Calculated properties

| Compound | Symmetry | Case | lab value | Theory | Remark | Result |
|---|---|---|---|---|---|---|
| FeMnNiPt | P4/mmm | - | - | DFT-PBEsol | - | density ρ 12.12 g/cm³; average nearest-neighbor distance 2.529 Å; cell length a 3.781 Å; c-axis lattice parameter 6.989 Å; average nearest-neighbor distance at the 12-coordinate Mn site 2.608 Å |
| Ba2NbZrO6 | P4/mmm | - | - | DFT-r2SCAN | - | volume per atom 14.3 Å3/atom |
| delta′-NbN | P63/mmc | - | NbN (phase not stated): formation enthalpy = -235.9 kJ/mol (298 K) | DFT (LDA) | doubtful: it includes the strain energy of another functional's geometry | formation energy from the elements -1.42 eV atom⁻¹ |
| scandium indium aluminum nitride Sc2In2AlN5 | I4mm | - | - | SCAN | - | directionally averaged hole effective mass (harmonic mean) 0.644 m₀ |
| tantalum niobium molybdenum sulfide TaNbMo2S8 | Pm | - | - | r2SCAN+D3(BJ) | - | volume per atom 18.5 Å3/atom |
| BaNi2GeAs | C2/m | C2/m ordered phase, 44% dissimilar pairs | - | LAK | doubtful: it includes the strain energy of another functional's geometry | formation energy from the elements -0.47 eV atom⁻¹ |
| beta-Si3N4 | - | +1.6% isotropic strain within the (0001) plane | unstrained Si3N4 (P63/m): electronic permittivity = 4 | DFT-PBEsol | - | lowest q = 0 optical phonon frequency ν_opt (minus sign if imaginary) 183.4 cm^-1; ε∞ (isotropic average) 4.349 |
| calcite-type CrBO3 | - | - | - | DFT-r2SCAN | - | largest local magnetic moment (spin contribution) 2.475 Bohr magnetons |
| indium gallium aluminum oxide In2GaAlO6 | Cm | -1% isotropic strain within the (001) plane | - | DFT-r2SCAN | - | volume per atom 11.5 Å3/atom |
| indium aluminum nitride InAl5N6 | P3m1 | +5.4% [0001]/[11-20] shear strain | - | DFT-PBEsol | - | CBM effective mass 0.35 m₀ |
| potassium copper oxide K3CuO2 | Pn-3m | P = 4 GPa | - | DFT-r2SCAN | - | cell length a 5.933 Å; density ρ 3.385 g/cm³; average nearest-neighbor distance 2.569 Å; average nearest-neighbor distance at the 4-coordinate Cu site 2.569 Å |
| molybdenum chromium antimonide MoCrSb4 | P2 | -3% isotropic strain within the (010) plane | - | DFT-PBE | - | volume per atom 22.8 Å3/atom |
| sodium tin oxide Na4SnO3 | Cc | -2.4% (100) biaxial strain, out-of-plane dimension fixed | - | PBEsol+D3(BJ) | - | directionally averaged hole effective mass (harmonic mean) 2.153 m₀; strain energy 5.954 meV per atom; average in-plane stress (tensile positive) -2.719 GPa |
| SnSi4C5 | Imm2 | - | - | DFT-PBE | - | calculated Eg 0.92 eV |
| AlBN2 | R3m | -1% isotropic strain within the (0001) plane | - | DFT-PBEsol | - | strain energy 3.135 meV per atom; average in-plane stress (tensile positive) -6.022 GPa |
| In2GaAlAs4 | Pmm2 | +1% biaxial strain in the (100) plane | - | PET-OMat-S (machine-learned potential) | - | strain energy 1.863 meV per atom; average in-plane stress (tensile positive) 1.115 GPa |
| InGaTe2 | I4/mcm | +2.4% uniaxial strain along [001] | - | DFT-PBEsol | doubtful | volume per atom 28.7 Å3/atom |
| Cs2SnI6 | Fm-3m | - | volume = 43.67 Å³/atom (293 K, diffraction) | DFT-r2SCAN | - | volume per atom 46.1 Å3/atom |
| BiSbTe3 | R3m | -2.25% isotropic strain within the (0001) plane | - | vdW-DF-C09 | - | calculated Eg 0.27 eV |
| FeAsS | P21/c | +4.5% shear strain between [100] and [010] | - | DFT-PBEsol | doubtful | CBM effective mass 2.87 m₀ |
| potassium zinc phosphide K4ZnP2 | R-3m | - | - | DFT-PBEsol | - | formation energy from the elements -0.38 eV atom⁻¹ |
| double perovskite Ba2MgWO6 | Fm-3m | -0.8% biaxial strain in the (001) plane | - | optB88-vdW | - | strain energy 1.272 meV per atom; average in-plane stress (tensile positive) -1.941 GPa |
| Mn-Fe-Pt compound MnFePt2 | P4/mmm | - | - | DFT-PBEsol | not the ground state | net spin moment 1.89 μB per atom |
| Ni-Au-In compound Ni7AuIn4 | P-6m2 | - | - | MACE-MPA-0 (machine-learned potential) | without LO-TO splitting | top zone-centre optical mode 227 cm^-1 |